{"compound": "Cs2LaAgI6", "space_group": "P-3m1", "system": "(10-10) surface, 21.7 Å film", "method": "PBEsol", "calculated band gap [eV]": 2.4}
{"compound": "Sc1 Se2", "space_group": "P-1, no. 2", "system": "2D sheet, layer count 1", "method": "HSE06+D3", "remark": "doubtful", "hole mass (harmonic mean over directions) [m_e]": 0.861}
{"compound": "Lu1 O4 V1", "space_group": "C2/c, no. 15", "system": "point defect Fe_V, 1 out of 4", "method": "r2SCAN+rVV10", "net spin moment of the cell [μB]": 3, "largest spin moment on one atom [μB]": 2.166}
{"compound": "Mo3 Ti5(110) slab", "space_group": "P4/mmm, no. 123", "system": "4.5-Å-thick slab", "method": "r2SCAN", "density of states within about 0.2 eV of the Fermi level [states/eV per atom]": 1.063}
{"compound": "Nb5S2", "space_group": "I4/mmm", "system": "(110) surface, 7.1 Å film", "method": "r2SCAN+rVV10", "surface energy [J/m²]": 1.9}
{"compound": "ZnTiF6", "space_group": "R-3", "system": "Mg substituting for Zn, 1 in 4", "method": "M06-2X", "calculated widest gap near the Fermi level [eV]": 10.84, "calculated gap between filled and empty levels [eV]": 10.84}
{"compound": "Br4 I2 Rb2 Te1", "space_group": "I4/m, no. 87", "method": "LDA", "bulk modulus [GPa]": 26}
{"compound": "Ba4 Cu1 Ir1 Zn2(11-20) slab", "space_group": "P-6m2, no. 187", "system": "8.9-Å-thick slab", "method": "HSE06", "work function [eV]": 2.5}
{"compound": "ordered TaWS1.5Se2.5", "space_group": "Pm, no. 6", "system": "point defect Se_i[0], 24-atom supercell", "method": "HSE06+D3(BJ)", "remark": "doubtful: the cells may differ in a second way, such as a distortion that only some of them made, so their differences needn't come from the stated change", "density of states within about 0.4 eV of the Fermi level [states/eV per atom]": 0.230}
{"compound": "Ge3 Si2 Sn1", "space_group": "Pmm2, no. 25", "method": "HSEsol", "calculated widest gap near the Fermi level [eV]": 0.427, "calculated gap between filled and empty levels [eV]": 0.427}
{"compound": "ordered Hf0.5Zr0.5SnS4(100) slab", "space_group": "I-4m2, no. 119", "system": "12.5-Å-thick slab", "method": "SCAN+rVV10", "electron affinity [eV]": 5.5}
{"compound": "Au1 Mg1 Sb1(110) slab", "space_group": "F-43m, no. 216", "system": "9.1-Å-thick slab", "method": "r2SCAN", "surface energy [J/m²]": 0.7}
{"compound": "Cu2O3", "space_group": "Fdd2", "system": "Cd substituting for Cu, 1 in 12", "method": "rMS-RPBEl", "remark": "doubtful: it includes the strain energy of another functional's geometry", "substitution energy [eV]": 0.1}
{"compound": "Ir1 Mo2 Rh1", "space_group": "Pmm2, no. 25", "system": "point defect v_Rh[0], 32-atom supercell", "method": "r2SCAN", "density of states within about 0.4 eV of the Fermi level [states/eV per atom]": 0.774}
{"compound": "WMoS4", "space_group": "Cmm2", "method": "optB88-vdW", "calculated smallest direct gap [eV]": 1.710, "measured": "WMoS4 (alloy, P63/mmc): smallest direct gap 1.92 eV (80 K, reflectance)"}
{"compound": "Rh3Pt5", "space_group": "I4/mmm", "system": "Zn substituting for Pt (next to 6 Pt and 6 Rh), 1 in 20", "method": "r2SCAN", "density of states within about 0.4 eV of the Fermi level [states/eV per atom]": 1.421}
{"compound": "K1 Na1 Pd1 Se2", "space_group": "Cmc21, no. 36", "system": "point defect Ag_Pd, 1 out of 6", "method": "PBE0", "remark": "doubtful", "calculated widest gap near the Fermi level [eV]": 1.469}
{"compound": "Al3 Ga1 Ge2 W3(001) slab", "space_group": "C2, no. 5", "system": "6.7-Å-thick slab", "method": "r2SCAN", "mean distance to the nearest neighbour [Å]": 2.634, "distance between the film's outermost nuclei [Å]": 4.910, "shortest distance between two atoms [Å]": 2.563}
{"compound": "B1 Pt4(0001) slab", "space_group": "R-3m, no. 166", "system": "15.8-Å-thick slab", "method": "vdW-DF3-opt2", "remark": "doubtful: it includes the strain energy of another functional's geometry", "surface energy [J/m²]": 1.6}
{"compound": "Nb1 Te3", "space_group": "Cmcm, no. 63", "system": "2D sheet, 2L", "method": "mBEEF", "density of states within about 0.2 eV of the Fermi level [states/eV per atom]": 0.430}
{"compound": "Ge2 Mg2 Rh3(10-11) slab", "space_group": "R-3m, no. 166", "system": "3.6-Å-thick slab", "method": "r2SCAN+SOC", "density of states within about 0.2 eV of the Fermi level [states/eV per atom]": 0.668}
{"compound": "MoP2", "space_group": "Cmc21", "system": "Br substituting for P (4-fold site), 1 in 24", "method": "r2SCAN+D3(BJ)+SOC", "density of states within about 0.4 eV of the Fermi level [states/eV per atom]": 0.203}
{"compound": "Ir5Rh3", "space_group": "Cmmm", "system": "Ag substituting for Rh (next to 10 Ir and 2 Rh), 1 in 12", "method": "r2SCAN", "density of states within about 0.4 eV of the Fermi level [states/eV per atom]": 1.071}
{"compound": "ordered Hf2.5Zr0.5Co2(110) slab", "space_group": "P4/mmm, no. 123", "system": "4.4-Å-thick slab", "method": "r2SCAN", "work function [eV]": 3.9}